Calculated properties

Experiment gives La2AuP2O (C2/m) a = 15.373, b = 4.274, c = 10.092 Å (single crystal, single-crystal X-ray diffraction, on the paper's own axes). According to r2SCAN, monoclinic La2AuP2O (C2/m) has an a-axis length of 15.46 Å, a cell parameter along the b axis of 4.282 Å, a c-axis lattice parameter of 10.10 Å, a density ρ of 7.221 g/cm3, an avg. NN distance r_NN of 2.385 Å and an interaxial angle β in the conventional cell of 130.5 deg. At the HSE06 level, an As-on-N substitution in pyrite-type SiN2 (1 in 16) shows an a-axis length of 4.545 Å, a mean distance between the dopant and the closest atom of 1.760 Å and a ΔV_atom/V_atom of 8.738 %. When NiSi2 (Fm-3m) is measured, a = 5.395 Å (fluorite). According to r2SCAN, fluorite-type NiSi2 has an a-axis length of 5.380 Å. At the PBEsol level, a Mg-on-Au substitution (site 1 of 2) in monoclinic KAuCl4 (P2_1/c) (1 in 4) shows an a-axis length of 8.551 Å, a cell parameter along the b axis of 6.290 Å, a c-axis lattice parameter of 12.52 Å, an average distance from the dopant site to its 4 nearest neighbors of 2.447 Å and a ΔV_atom/V_atom of -0.221 %. According to r2SCAN, a Sn-on-Sb substitution in rhombohedral Y8GaSb3Te4 (R-3m) (1 in 6) has an a-axis length of 8.725 Å, a c-axis lattice parameter of 21.47 Å, an average distance from the dopant site to its 6 nearest neighbors of 3.022 Å and a ΔV_atom/V_atom of 0.279 %. At the r2SCAN level, monoclinic Sc3Pd2Ge4 (C2/m) shows an a-axis length of 10.54 Å, a cell parameter along the b axis of 4.080 Å and a c-axis lattice parameter of 7.943 Å. According to r2SCAN, Se substituting for Te (site 1 of 2) in La8PtAs3Te4 (R-3m) (1 in 8) has an a-axis length of 8.874 Å, a c-axis lattice parameter of 22.18 Å, an average distance from the dopant site to its 6 nearest neighbors of 3.213 Å and a ΔV_atom/V_atom of -1.108 %. According to PBEsol, a Sb-on-Bi substitution (9-fold site) in orthorhombic Sr5Bi3O (Fmmm) (1 in 12) (remark: doubtful: the cells may differ in a second way, such as a distortion that only some of them made, so their differences needn't come from the stated change) has an a-axis length of 12.12 Å, a cell parameter along the b axis of 12.65 Å, a c-axis lattice parameter of 15.20 Å, an average distance from the dopant site to its 9 nearest neighbors of 3.449 Å and a ΔV_atom/V_atom of -0.319 %. In the lab, Bi2Te2S (tetradymite, R-3m) shows a density of 7.5 g/cm³ (natural mineral). According to rev-vdW-DF2, monoclinic Bi2Te2S (C2/m) has an a-axis length of 7.406 Å, a cell parameter along the b axis of 4.275 Å, a c-axis lattice parameter of 10.30 Å, a density ρ of 7.395 g/cm3, an avg. NN distance r_NN of 3.030 Å and an average distance d_avg from S to the 6 nearest atoms of 3.014 Å. According to r2SCAN, tetragonal Pd14ZnAl (P4/mmm) has an a-axis length of 5.525 Å and a c-axis lattice parameter of 7.735 Å. At the r2SCAN level, cubic YHfCo4 (F-43m) shows an a-axis length of 7.014 Å. According to r2SCAN, monoclinic Ba2Pd4SbS7 (Cm) (close pair) has an a-axis length of 13.61 Å, a cell parameter along the b axis of 13.81 Å, a c-axis lattice parameter of 8.071 Å and a shortest Sb–Sb distance of 2.670 Å. At the r2SCAN+D3(BJ) level, a Ta-on-Zr substitution in orthorhombic ZrGeSSe3 (Cmc2_1) (1 in 6) shows an a-axis length of 3.668 Å, a cell parameter along the b axis of 14.87 Å, a c-axis lattice parameter of 10.41 Å, an average distance from the dopant site to its 8 nearest neighbors of 2.674 Å and a ΔV_atom/V_atom of -1.086 %. According to r2SCAN, a Se-on-S substitution (next to 3 Hg and 1 Zn) in trigonal HgZn3S3Te (P3m1) (1 in 12) has an a-axis length of 4.037 Å, a c-axis lattice parameter of 13.33 Å, an average distance from the dopant site to its 4 nearest neighbors of 2.570 Å and a ΔV_atom/V_atom of 0.856 %. At the r2SCAN level, cubic V3Cr5 (Im-3m) shows an a-axis length of 5.756 Å. At the PBEsol level, a (10-10) film of LiYCu2P2 (about 14 Å thick) shows an a-axis length of 3.936 Å, a cell parameter along the b axis of 6.474 Å, an avg. NN distance r_NN of 2.384 Å and a geometric thickness (center to center of the outermost atoms) of 12.47 Å. At the r2SCAN level, a B-on-Si substitution (site 1 of 4) in trigonal Ge3Si (P3m1) (1 in 12) shows an a-axis length of 3.928 Å, a c-axis lattice parameter of 25.92 Å, an average distance from the dopant site to its 4 nearest neighbors of 2.131 Å and a ΔV_atom/V_atom of -1.781 %. At the r2SCAN level, cubic Ta3Rh (Pm-3n) shows an a-axis length of 5.143 Å, a density ρ of 15.76 g/cm3, an avg. NN distance r_NN of 2.648 Å and an average distance d_avg from Rh to the 12 nearest atoms of 2.875 Å. At the r2SCAN level, a Cd-on-In substitution in cubic Ta3In (Pm-3n) (1 in 8) shows an a-axis length of 5.295 Å, an average distance from the dopant site to its 12 nearest neighbors of 2.967 Å and a ΔV_atom/V_atom of -0.200 %. At the r2SCAN+D3(BJ) level, a Li-on-Ag substitution in monoclinic AgNCO (P2_1/m) (12.5% Li) shows an a-axis length of 3.334 Å and a ΔV_atom/V_atom of -1.503 %. According to r2SCAN, orthorhombic SnSiGe2 (Pmc2_1) has an a-axis length of 4.095 Å, a cell parameter along the b axis of 7.117 Å, a c-axis lattice parameter of 6.778 Å, a density ρ of 4.910 g/cm3, an avg. NN distance r_NN of 2.460 Å and a shortest distance between non-H atoms of 2.395 Å. At the r2SCAN level, an In-on-Mo substitution in monoclinic WMoO4 (C2/m) (1 in 6) shows an a-axis length of 14.79 Å, a cell parameter along the b axis of 2.888 Å, a c-axis lattice parameter of 10.84 Å, an average distance from the dopant site to its 6 nearest neighbors of 2.150 Å and a ΔV_atom/V_atom of 5.235 %. Experiment gives CdS (F-43m) a = 5.832 Å (X-ray diffraction). At the PBEsol level, zinc-blende CdS (F-43m) shows an a-axis length of 5.824 Å. At the HSE06+D3 level, ZrSn3S5Se3 (P3m1) shows an a-axis length of 3.713 Å and a c-axis lattice parameter of 24.83 Å.